Simulation summary

the Al(110) surface (14.2 Å thick film) was studied in WC, where its density of electronic states g(E) within roughly 0.2 eV on either side of the Fermi level equals 0.431 states/eV per atom.
A free-standing 2D crystal of β-InSe (thickness of 2 layers) was studied in r2SCAN+rVV10, where its cleaving energy equals 0.2 J m⁻².
the CuPt-ordered InP0.5As0.5(11-20) surface (8.5 Å thick film) was studied in DFT-PBE, where its valence band maximum below the vacuum level equals 5.1 eV.
TaTi3O8 (space group Pmmm) was studied in DFT (r2SCAN), where its E_f equals -3.3 eV per atom.
Within DFT-PBE, Ti2NbC3 (space group Immm) is found to have a density of electronic states g(E) within roughly 0.4 eV on either side of the Fermi level of 0.270 states/eV per atom.
Within DFT-PBEsol, thortveitite (Sc2Si2O7) (space group C2/m) is found to have a static k value of 10.
Within DFT-PBEsol, N substituting for O (next to 2 Al and 2 In) in InAlO3 (space group R32) (16.7% N) is found to have a unit-cell parameter a of 5.220 Å, a length of lattice vector c of 13.57 Å, a ⟨d⟩ from the doped site to its 4 NNs of 2.062 Å and an atomic volume change ΔΩ/Ω0 of 1.701 %.
Within PBE0@PBE, the α-quartz SiO2(0001) surface (space group P3221) (9.1 Å thick film) is found to have a calculated min. direct gap of 6.564 eV. Experiment gives bulk SiO2 (P42/mnm) an optical gap of 8.75 eV (single crystal, 290 K, optical absorption threshold).
the orthorhombic SnSi2Ge3(100) surface (space group Pmn21) (H-terminated 4.1 Å slab) was studied in DFT-PBE, where its calculated min. direct gap equals 2.026 eV.
The neutral point defect Ti_Pt in orthorhombic Ti2PtNiSi2 (space group Pmc21) (supercell of 24 atoms) was studied in DFT-PBE, where its mean radial shift ⟨Δr⟩ of the defect's first neighbours (negative if inward) equals -0.003 Å and its largest host-atom relaxation distance equals 0.086 Å.
Within optB86b-vdW, tetragonal LaPt2Si2 (space group I4/mmm) is found to have a density of electronic states g(E) within roughly 0.4 eV on either side of the Fermi level of 0.601 states/eV per atom.
Within DFT (LDA), a slab model of the (010) surface of ordered TaAs0.5P0.5 (~8 Å thick ({100} of the parent tetragonal lattice), outermost As replaced by Bi) is found to have a ⟨dNN⟩ of 2.544 Å, a vertical distance between the top and bottom atoms of 8.579 Å and a distance from a substituted site to the nearest host atom in the film of 3.079 Å.